{"formula": "ZnGeCl6", "sg": "R-3", "xc": "WC", "m_e* [m0]": 0.52}
{"formula": "InN", "sg": "P63/mmc", "xc": "DFT-PBEsol", "Voigt–Reuss–Hill shear modulus [GPa]": 42.13, "Young's modulus E in the Hill approximation [GPa]": 116.7, "energy difference ΔE with respect to the wurtzite phase [meV/atom]": 339.9, "ν_H": 0.385}
{"formula": "Au4Ag2Pd3Sb3", "sg": "P3m1", "xc": "DFT-r2SCAN", "calculated band gap [eV]": 0.00}
{"formula": "Sn3SiC4", "sg": "P-43m", "case": "under biaxial strain of +2.4% in the (001) plane, other dimensions fixed", "xc": "DFT-HSE06", "calculated band gap [eV]": 2.08}
{"formula": "Li2V2O3Te3", "sg": "R3", "xc": "DFT-PBEsol", "formation energy from the elements [eV/atom]": -1.27}
{"formula": "LiIn5Se8", "sg": "F-43m", "xc": "PET-OMAD-S (machine-learned potential)", "cell volume per atom [Å3/atom]": 25.7}
{"formula": "lead hafnate", "sg": "I4/m", "xc": "DFT-PBEsol", "calculated band gap [eV]": 2.25, "experimental value": "PbHfO3 (perovskite, Pbam): band gap = 3.4 eV (optical measurement)"}
{"formula": "BaCaVO4", "sg": "I4mm", "case": "(100) in-plane biaxial strain of +1.5%", "xc": "DFT-PBEsol", "remark": "doubtful: the k-mesh, or the interpolation on it, may be too coarse", "DOS within ~0.2 eV of E_F [states/eV per atom]": 0.382}
{"formula": "Y2CaSe4", "sg": "Fd-3m", "xc": "MACE-MPA-0 (machine-learned potential)", "aggregate compressional wave velocity V_P [km/s]": 3.637, "transverse sound velocity v_t of the polycrystalline aggregate [km/s]": 1.382, "θ_D from elastic constants [K]": 147.9}
{"formula": "Li2TaNbO6", "sg": "R3", "case": "-1.5% uniaxial strain parallel to [11-20]", "xc": "DFT-PBEsol", "average transverse strain [%]": 0.345}
{"formula": "lanthanum niobate", "sg": "P-4m2", "xc": "SevenNet-0 (machine-learned potential)", "cell volume per atom [Å3/atom]": 12.6, "experimental value": "LaNbO4 (C2/c): volume = 13.95 Å³/atom (diffraction)"}
{"formula": "BaCuF2Cl2", "sg": "R-3m", "xc": "DFT-PBEsol", "mass density [g/cc]": 3.778, "nearest-neighbor distance averaged over all atoms [Å]": 2.311, "lattice parameter along the a axis [Å]": 5.168, "length of lattice vector c [Å]": 17.66, "average distance from the Cu site to its 2 nearest neighbors [Å]": 2.113}